Calculations on Ir<sub>3</sub>Se<sub>2</sub>Te<sub>4</sub> (C2/m) with SevenNet-l3i5 (machine-learned potential) (remark: without LO-TO splitting) yield a maximum zone-center phonon frequency (no LO-TO splitting) of 202 cm-1.
With PET-OMAD-S (machine-learned potential), we obtain for the (001) surface of RhPt8Al2 (C2/m) (5.9 Å film) a surface energy γ of 1.9 J/m².
Calculations on a neutral Pt vacancy defect (VPt) (site 1 of 3) in La<sub>2</sub>Pt<sub>4</sub>AuSn<sub>3</sub> (P-4m2) (30-atom host supercell, chemical potentials taken from the elemental phases) with DFT-HSE06 (remark: doubtful: it includes the strain energy of another functional's geometry) yield a defect formation enthalpy ΔH<sub>f</sub> of 0.9 eV.
With r2SCAN+D3(BJ), we obtain for NbSn<sub>2</sub>PtTe<sub>4</sub>Se<sub>4</sub> (P2/m) a density ρ of 6.811 g/cc, an average nearest-neighbour interatomic distance of 2.643 Å, a lattice parameter a of 6.135 Å, a cell length b of 7.836 Å, a cell parameter along the c axis of 6.862 Å and a conventional unit cell angle β of 92.57 degrees.
With GW (G₀W₀@HSE06), we obtain for Cd substituting for Si in Mg2SiO4 (Fd-3m) (25% Cd) (remark: doubtful: the cells may differ in a second way, such as a distortion that only some of them made, so their differences needn't come from the stated change) a calculated widest gap in the density of states around E<sub>F</sub> of 2.868 eV and a calculated highest occupied to lowest unoccupied eigenvalue gap of 2.684 eV. In experiments on undoped Mg2SiO4 (forsterite, Pnma), the band gap is 8.8 eV.
Calculations on the (001) surface of RuNi4 (Immm) (12.4 Å film) with DFT-PBEsol yield a surface energy γ of 2.6 J/m².
With CAM-B3LYP, we obtain for Ga-site Na (NaGa) in 3R-copper gallium oxide (7.69% Na substitution) a calculated widest gap in the density of states around E<sub>F</sub> of 2.253 eV, a total spin magnetic moment of the cell of 2 μ_B and a maximum local spin moment of 0.321 μ_B. In the lab, undoped CuGaO2 (R-3m) shows a band gap of 2.55 eV (powder, optical absorption).
Calculations on the (100) surface of CaPdZn2Ge (Imm2) (6.2 Å film) with DFT-PBEsol (remark: doubtful: the cell's symmetry or starting geometry may have kept it from a lower structure) yield a surface energy γ of 1.1 J/m².
With DFT-HSE06, we obtain for the (11-20) surface of KZnP (P63/mmc) (4.0 Å film) a calculated E<sub>g</sub> (direct) of 1.902 eV.
Calculations on In<sub>3</sub>Te<sub>2</sub>(11-20) (R-3m) (4.3-Å-thick slab) with vdW-DF3-opt1 (remark: doubtful) yield a DOS within ~0.2 eV of E<sub>F</sub> of 0.281 states/eV per atom.
With DFT-PBEsol, we obtain for the (001) surface of tetragonal YNbO4 (I41/a) (10.9 Å film) a surface energy γ of 0.9 J/m².
Calculations on Ni-site Fe (FeNi) in NiZnGa (P4<sub>2</sub>/mmc) (12.5% Fe substitution) with DFT-HSE06 yield a DOS within ~0.4 eV of E<sub>F</sub> of 0.285 states/eV per atom.
Calculations on an atomically thin sheet of ordered BiSbS<sub>0.5</sub>Te<sub>2.5</sub> (Cm) (N = 2 layers) with DFT (LDA) yield an IP of 5.1 eV.
With DFT-r2SCAN, we obtain for In-site Si (SiIn) in CaZnIn (Pnma) (site fraction 1/8) a lattice parameter a of 7.457 Å, a cell length b of 4.637 Å, a cell parameter along the c axis of 8.025 Å, a mean distance between the dopant and its 10 nearest neighbours of 3.009 Å and a ΔV/V (per-atom volumes) of -2.160 %.
With mBEEF, we obtain for Pt<sub>2</sub>Al (Pnma) a DOS within ~0.4 eV of E<sub>F</sub> of 0.363 states/eV per atom.
With DFT-r2SCAN, we obtain for Cs<sub>2</sub>KCrBr<sub>6</sub>(110) (Fm-3m) (7.9-Å-thick slab) an EA of 3.9 eV.
With DFT-HSE06, we obtain for Ca2NiTe4O10Cl2 (P-1) a calculated widest gap in the density of states around E<sub>F</sub> of 4.484 eV, a calculated highest occupied to lowest unoccupied eigenvalue gap of 4.484 eV and a maximum local spin moment of 1.719 μ_B.
Calculations on Bi-site Pb (PbBi) in ullmannite-type IrBiSe (site fraction 1/8) with DFT-r2SCAN yield a lattice parameter a of 6.343 Å, a mean distance between the dopant and its 4 nearest neighbours of 2.743 Å and a ΔV/V (per-atom volumes) of -0.072 %.
Calculations on Zr<sub>4</sub>TiSn<sub>3</sub>O<sub>16</sub> (Pmm2) with MACE-MPA-0 (machine-learned potential) yield a ΔH<sub>f</sub> of -2.8 eV per atom.
With HISS, we obtain for CsAuS (Cmcm) a calculated E<sub>g</sub> (direct) of 3.268 eV.
Calculations on a slab model of the (110) surface of IrCu (film thickness ca. 8 Å, Miller indices {110} in the underlying tetragonal lattice, Ag substitution at the outermost Cu positions) with DFT-HSE06 yield a workfunction of 4.9 eV.
With PBEsol+DMFT, we obtain for V3MnGa2C2 (P3m1) a largest long-lived d-shell local moment in the paramagnetic state of 1.069 μ_B and a maximum instantaneous local moment of a d shell of 2.158 μ_B.
With DFT-PBEsol, we obtain for a (100) film of Ir2CoNi (about 7 Å thick, with Fe for the outermost Co) a workfunction of 5.2 eV.
With MACE-MPA-0 (machine-learned potential), we obtain for ordered HgSe<sub>0.25</sub>S<sub>0.75</sub> (Cm) a cell volume per atom of 28 Å^3/atom.
With DFT-HSE06, we obtain for the (100) surface of LaIr2Al2 (P4/nmm) (8.5 Å film) a DOS within ~0.2 eV of E<sub>F</sub> of 0.482 states/eV per atom.
With DFT-PBEsol, we obtain for AgCuZn<sub>2</sub>(100) (I-4m2) (3.7-Å-thick slab) a calculated E<sub>gap</sub> of 0.0 eV.
Calculations on a neutral Sc vacancy defect (VSc) (site 2 of 3) in Sc<sub>5</sub>InN<sub>6</sub> (Pmmm) (48-atom host supercell, chemical potentials taken from the elemental phases) with PET-OMat-S (machine-learned potential) yield a defect formation enthalpy ΔH<sub>f</sub> of 8.9 eV.
With DFT-r2SCAN, we obtain for a neutral Te vacancy defect (VTe) in a sheet of Ti<sub>2</sub>SiAsTe<sub>2</sub> (supercell of 24 atoms) (remark: doubtful) a workfunction of 4.6 eV.
With r2SCAN+rVV10, we obtain for the (110) surface of SrCaPtAu (F-43m) (10.2 Å film) (remark: doubtful) a DOS within ~0.2 eV of E<sub>F</sub> of 0.461 states/eV per atom.
Calculations on a neutral In vacancy defect (VIn) (14-fold site) in Rh<sub>2</sub>In<sub>5</sub> (C2/m) (supercell of 28 atoms) with DFT-r2SCAN yield a DOS within ~0.4 eV of E<sub>F</sub> of 0.321 states/eV per atom.
With rVV10, we obtain for RhAg2Cl6 (R-3) (remark: without LO-TO splitting) a maximum zone-center phonon frequency (no LO-TO splitting) of 297 cm-1.
Calculations on Nb substituting for Mg in MgV2O4 (I41/amd) (1 in 4) with DFT-PBEsol (remark: not the ground state; doubtful: the cells may differ in a second way, such as a distortion that only some of them made, so their differences needn't come from the stated change) yield a ΔE<sub>sub</sub> of 3.6 eV.